Band gap: theory against experiment

filled skutterudite CeFe4P12 (Im-3). Calculations give 0.57 eV with r2SCAN+rVV10, 0.46 eV with DFT (PBEsol), 0.44 eV with DFT-LDA, 1.16 eV with hybrid DFT (HSE06), 0.55 eV with DFT (r2SCAN), 0.00 eV with LAK, 0.45 eV with DFT (PBE) and 0.48 eV with OFR2. Experiment gives 0.13 eV (filled skutterudite, single crystal, fit to activated behaviour), 0.1 eV (filled skutterudite, NMR), 0.23 eV (optical gap, filled skutterudite, optical) and 0.15 eV (optical spectroscopy).

Ba3Ge2O4Te3 (R3m). Calculations give 1.83 eV with r2SCAN+rVV10, 2.38 eV with HSEsol, 2.91 eV with DD-r2SCANH with spin-orbit coupling, 3.11 eV with G0W0 from r2SCAN, by G0W0 to which the spectrum is moved, 2.10 eV with hybrid DFT (HSE06), 3.11 eV with G0W0 from r2SCAN and 1.54 eV with DFT (r2SCAN). Measurements give 2.08 eV (trigonal).

LaIr2Ge2 (P4/nmm). Calculations give 0.00 eV with DFT (PBEsol), 0.00 eV with DFT (r2SCAN), 0.00 eV with hybrid DFT (HSE06), 0.00 eV with OFR2, 0.00 eV with SOGGA, 0.00 eV with r2SCAN+rVV10, 0.00 eV with DFT-LDA and 0.00 eV with r2SCAN-L. In the lab it is 0 eV (a metal, no gap).

Mo2SBr2 (Cmcm). Calculations give 1.77 eV with G0W0 with spin-orbit coupling, 1.79 eV with hybrid DFT (HSE06) and 1.20 eV with r2SCAN+rVV10. Experiment gives 1.64 eV (292 K, scanning tunnelling spectroscopy).